Q: What does DFT (LDA) give for BaSrRu$_2$O$_6$ [Imm2] (biaxially strained by +2% in the (001) plane, cell otherwise fixed)?
A: The mean distance to the nearest neighbour is 2.102 Å, the shortest distance from Ru to its first shell of neighbours is 1.981 Å and the longest distance from Ru to its first shell of neighbours is 2.005 Å.

Q: What does PBE+U give for Sr$_{11}$Gd$_3$In$_3$As$_{12}$ [R3]?
A: The net magnetic moment is 0.24 μB/atom.

Task: estimate the DFT-PBEsol result for ReO3-type molybdenum trioxide [Pm$\bar{3}$m] (lattice fixed to that of ReO$_3$).
Answer: lowest optical phonon at the zone centre (negative if imaginary) -332.9 cm⁻¹

Task: estimate the PBEsol+U result for HfZrTi$_2$O$_8$ [P2].
Answer: mean electron effective mass 0.74 m_e

Q: What does PBE+D3(BJ) give for NbW$_3$S$_8$ [P6$_3$/mmc]?
A: The density is 7.072 g/cm³, the mean distance to the nearest neighbour is 2.412 Å, the lattice constant a is 6.395 Å and the lattice constant c is 11.95 Å.

Task: estimate the TPSS result for Zr$_2$VRu$_3$Si$_3$ [Amm2] (remark: doubtful: it includes the strain energy of another functional's geometry).
Answer: formation energy -0.80 eV/atom

Q: What does GW (G0W0 from PBE) give for ScVAs2Br2 [Pm] (+1% uniaxial strain along [010])?
A: The computed band gap is 1.04 eV.

Q: What does PBE+U give for FeZn7Ge4O16 [P-1]?
A: The lattice constant a is 5.006 Å, the lattice constant b is 6.201 Å and the lattice constant c is 10.87 Å.

Task: estimate the DFT-PBEsol result for L12 Pd3Sn [Pm-3m].
Answer: lowest optical phonon at the zone centre (negative if imaginary) 112.8 cm⁻¹

Q: What does DFT (LDA) give for RuPd$_2$Co$_3$Si$_3$ [Amm2]?
A: The computed band gap is 0.00 eV.

As measured, HgTe (zincblende, F-43m) has a bulk modulus of 42.3 GPa.
Q: What does MACE-MPA-0 (machine-learned potential) give for rock-salt HgTe [Fm-3m] (started as P3121) (remark: doubtful: the cell's symmetry or starting geometry may have kept it from a lower structure)?
A: The bulk modulus is 45 GPa.

Q: What does PET-OMat-S (machine-learned potential) give for Cu2MnSn [Ama2] (+0.5% uniaxial strain along [100]) (remark: not the ground state)?
A: The energy relative to the unstrained cell is 0.143 meV/atom and the uniaxial stress, positive in tension is 0.614 GPa.

Q: What does WC give for rhombohedral barium titanate [R3m] (+1% equibiaxial strain in (0001))?
A: The energy relative to the unstrained cell is 2.742 meV/atom and the mean in-plane stress, positive in tension is 3.345 GPa.

Task: estimate the DFT-PBE result for Ge$_3$Si$_5$ [Cm] (6 GPa).
Answer: computed band gap 0.34 eV

Experiment gives VTe2 (C2/m) a volume of 24.47 Å³/atom (diffraction).
Task: estimate the SevenNet-0 (machine-learned potential) result for 1T-vanadium ditelluride.
Answer: volume 26.7 Å³/atom

Task: estimate the revPBE result for barium indium niobate [P4/mmm] (+1% equibiaxial strain in (001)) (remark: doubtful).
Answer: mean electron effective mass 0.47 m_e

Q: What does PBE+D3(BJ) give for WTiS$_2$Te$_2$ [P$\bar{6}$m2] (6 GPa)?
A: The net magnetic moment is 0.09 μB/atom.

Task: estimate the DFT-PBE result for Li$_2$PdCd [Fm$\bar{3}$m].
Answer: computed band gap 0.00 eV

Q: What does DFT-r2SCAN give for Hf$_3$TiO$_8$ [P$\bar{4}$m2]?
A: The computed band gap is 2.75 eV.

Task: estimate the DFT-PBEsol result for RhIrO$_4$ [Pmn2$_1$] (+2.25% strain along the [100] axis, no transverse cell relaxation).
Answer: mean distance to the nearest neighbour 1.954 Å, shortest distance from Rh to its first shell of neighbours 1.946 Å and longest distance from Rh to its first shell of neighbours 2.007 Å

Task: estimate the DFT-PBE result for aluminum niobate [P$\bar{4}$m2] (20 GPa) (remark: doubtful).
Answer: mean electron effective mass 0.75 m_e

Task: estimate the HSE06@PBE result for cesium hexabromoselenate [Fm$\bar{3}$m] (+2.4% [111] uniaxial strain).
Answer: computed band gap 2.60 eV

Task: estimate the PET-MAD-S 1.6 (machine-learned potential) result for MgZn$_4$S$_4$Se [R3m] (-1.2% equibiaxial strain in (0001)).
Answer: energy relative to the unstrained cell 2.713 meV/atom and mean in-plane stress, positive in tension -1.733 GPa

Q: What does optB88-vdW give for Mg$_2$LaTaO$_6$ [R$\bar{3}$] (+2% equibiaxial strain in (0001)) (remark: doubtful)?
A: The hole mass (harmonic mean over directions) is 1.433 m_e.